{"compound": "Mo2Al", "space_group": "I4/mmm", "method": "DFT (r2SCAN)", "D_calc [g cm⁻³]": 7.832, "mean distance to the closest neighbouring atom [Å]": 2.678, "a [Å]": 3.227, "lattice parameter c [Å]": 8.913, "average distance from the Mo site to its 4 nearest neighbors [Å]": 2.631}
{"compound": "hafnium tin oxide (HfSnO4)", "space_group": "P2/c", "method": "DFT (PBEsol)", "volume [Å³ per atom]": 12.0}
{"compound": "Zn2SSe", "space_group": "P-4m2", "system": "+1% biaxial strain in the (001) plane", "method": "DFT (LDA)", "elastic strain energy [meV/atom]": 0.948, "average in-plane stress (tensile positive) [GPa]": 0.914}
{"compound": "Ga2Al2AsSb3", "space_group": "R3m", "system": "-2.25% uniaxial strain along [0001], other dimensions held", "method": "DFT (PBEsol)", "electron band mass [m0]": 0.18}
{"compound": "Co3Mn intermetallic", "space_group": "Pm-3m", "method": "MEAM (force field)", "remark": "without LO-TO splitting", "highest phonon wavenumber at q = 0 (without LO–TO splitting) [cm-1]": 241}
{"compound": "cubic perovskite potassium tantalum oxide", "system": "-1.2% biaxial strain in the (001) plane", "lab value": "unstrained KTaO3 (perovskite, Pm-3m): electron mass = 0.8 m_e (density-of-states, Seebeck coefficient)", "method": "SCAN", "electron band mass [m0]": 0.41}
{"compound": "niobium titanium nitride (Nb4TiN5)", "space_group": "I4/mmm", "system": "+1% biaxial strain in the (100) plane", "method": "DFT (r2SCAN)", "remark": "doubtful", "density of states within about 0.2 eV of the Fermi energy [states/eV per atom]": 0.428}
{"compound": "Ga3Al3As2N4", "space_group": "Cm", "method": "HSE06@PBE", "calculated band-gap energy [eV]": 2.63}
{"compound": "lead tin telluride (PbSnTe2)", "space_group": "Pmma", "system": "-0.5% biaxial strain in the (001) plane", "method": "WC", "remark": "doubtful", "density of states within about 0.2 eV of the Fermi energy [states/eV per atom]": 0.102}
{"compound": "hafnium vanadium oxide (HfV3O8)", "space_group": "C2/m", "method": "DFT (PBEsol)", "heat of formation [eV per atom]": -2.59}
{"compound": "lithium iron cobalt phosphide (Li2FeCoP2)", "space_group": "P-4m2", "method": "CHGNet 0.3.0 (machine-learned potential)", "volume [Å³ per atom]": 12.9}
{"compound": "potassium molybdenum indium fluoride (KMoIn2F6)", "space_group": "Fm-3m", "method": "DFT (LDA)", "remark": "doubtful: it includes the strain energy of another functional's geometry", "heat of formation [eV per atom]": -2.26}
{"compound": "ZrNiAl", "space_group": "P-62m", "method": "DFT (r2SCAN)", "volume [Å³ per atom]": 15.8}
{"compound": "calcium mercury germanide (Ca2Hg3Ge)", "space_group": "R-3m", "method": "DFT (PBE)", "a [Å]": 5.898, "lattice parameter c [Å]": 15.14, "D_calc [g cm⁻³]": 8.241, "mean distance to the closest neighbouring atom [Å]": 3.135}
{"compound": "yttrium gallium oxide (YGa3O6)", "space_group": "R3", "method": "r2SCAN+D3(BJ)", "volume [Å³ per atom]": 10.5}
{"compound": "Mo (molybdenum)", "lab value": "bulk modulus = 262.6 GPa (298 K, ultrasonic pulse superposition)", "method": "PET-OMat-S (machine-learned potential)", "B0 [GPa]": 246}